Calculated properties

Rb2SrMgSb2 (space group P-4m2) by DFT-HSE06 → theoretical minimum direct energy gap 1.656 eV
Pb₂GeSSe₂ (space group I4mm) by LAK (remark: doubtful: it includes the strain energy of another functional's geometry) → formation enthalpy -0.49 eV per atom
BaLaCl5 (space group C2/c) by DFT-HSE06 → d_avg (Cl site to first-shell neighbours) 3.306 Å
InRhNiHf (space group F4̄3m) by DFT (LDA) → N(E) within ~0.2 eV of EF 0.678 states/eV per atom, ⟨vF⟩ 4.164 10⁵ m/s
ZnMgGe₂As₄ (space group Pc) by HISS → mh* (harmonic average over directions) 0.223 m₀, ΔH_mix relative to ZnGeAs₂ (Pna21) and MgGeAs₂ (Pna21) 8.202 meV per atom
Ge3Si (space group P-4m2), at 8 GPa by M06-SX → theoretical minimum direct energy gap 1.105 eV
ScY₂Mg₃ (space group P4/mmm) by PET-OMAD-S (machine-learned potential) → C44 42.37 GPa, Voigt-Reuss-Hill Poisson ratio ν_VRH 0.279
MgCd3At8 (space group I-42m) by r2SCAN+D3(BJ) → volume 44.0 Å³ per atom
Al₃RuCo₂ (space group P4/mmm) by AM05+SOC → N(E) within ~0.2 eV of EF 0.466 states/eV per atom
Ni₃Nb₂Ti (space group P4/mmm) by BEEF-vdW → N(E) within ~0.4 eV of EF 1.113 states/eV per atom
VN₂S₆ (space group R3) by r2SCAN+rVV10 → N(E) within ~0.2 eV of EF 0.387 states/eV per atom
PbZrCaSrO₆ (space group R3), +1.6% [11̄00] uniaxial strain, lateral dimensions fixed by DFT-PBEsol → wavenumber of the lowest-lying optical phonon at the Brillouin zone centre (negative if imaginary) 102.9 1/cm, ε∞ (isotropic average) 5.144, direction-averaged n(0) 2.268
Fe₃Co₂ (space group C2/m), (001) biaxial strain, ε = -1.2% by DFT-HSE06 → N(E) within ~0.2 eV of EF 0.270 states/eV per atom, electron spin polarization in an energy window around EF -17.44 %, largest local spin magnetic moment μ_spin 3.208 Bohr magnetons, E_strain -0.730 meV per atom, avg. in-plane stress (+ = tension) -1.009 GPa
D03 AlFe₃ by DFT-HSE06 → N(E) within ~0.2 eV of EF 0.532 states/eV per atom, electron spin polarization in an energy window around EF -57.20 %, largest local spin magnetic moment μ_spin 3.114 Bohr magnetons [experimental value: ordered moment = 1.46 μB (for Fe, Fe II site, average)]
orthorhombic PbCsBr₃ by DFT-r2SCAN → theoretical band gap 3.28 eV
Zr₃S₂Se₄ (space group R3) by PET-OMat-S+D3(BJ) (machine-learned potential) → wavenumber of the lowest-lying optical phonon at the Brillouin zone centre (negative if imaginary) 70.90 1/cm
NbSe₂ (space group P6₃/mmc) by rVV10 → volume 22.5 Å³ per atom [experimental value: NbSe2 (P-6m2): volume = 22.24 Å³/atom (diffraction)]
Cu₂NiSc₃ (space group Cmmm), at p = 8 GPa by DFT-r2SCAN → wavenumber of the lowest-lying optical phonon at the Brillouin zone centre (negative if imaginary) 45.94 1/cm
Pb₂CaSrTeS₃ (space group Pm) by MS-B86bl → volume 29.5 Å³ per atom
In₄RuFe₃Sc₄ (space group Imm2) by DFT-PBEsol (remark: doubtful: the run may have ended in a false, metastable or unconverged electronic or spin state) → magnetic moment 0.25 μ_B/atom
CaBe2P2 (space group P-3m1) by vdW-DF3-opt1 → volume 15.7 Å³ per atom
CdSr₃S₄ (space group Pm3̄m) by DFT-PBEsol → wavenumber of the lowest-lying optical phonon at the Brillouin zone centre (negative if imaginary) -75.50 1/cm
Nb3Ni (space group Pm-3n) by DFT (LDA) → volume 15.6 Å³ per atom
CeNaS₂ (space group R3̄m), at the lattice parameters of NaCeSe₂ by DFT-PBEsol → largest local spin magnetic moment μ_spin 0.939 Bohr magnetons
Na2AuAs (space group Cmcm) by PET-MAD-S 1.6 (machine-learned potential) → volume 22.6 Å³ per atom
zinc-blende MgSe (space group F4̄3m) by DFT-r2SCAN → cell parameter a 5.939 Å, density 3.275 g/cm^3, average nearest-neighbour interatomic distance 2.572 Å, closest interatomic contact involving magnesium 2.572 Å [experimental value: MgSe (rock salt, Fm-3m): density = 4.2 g/cm³]
half-Heusler BiPdSc (space group F4̄3m) by r2SCAN0 → theoretical minimum direct energy gap 1.323 eV
W₂NbHfC₄ (space group Pmm2) by PET-OMAD-S (machine-learned potential) → formation enthalpy -0.34 eV per atom
GaB₃N₃As (space group P3m1) by DFT-HSE06 → volume 9.1 Å³ per atom
Si₅GeSn₄ (space group I4̄m2), at p = 8 GPa by GFN1-xTB (tight binding) → volume 24.0 Å³ per atom
BaSrCo3O5 (space group Amm2) by DFT-HSE06 (remark: doubtful: the cell isn't fully relaxed) → magnetic moment 0.57 μ_B/atom
YFrSe₂ (space group R3̄m) by HISS → bulk modulus K 39 GPa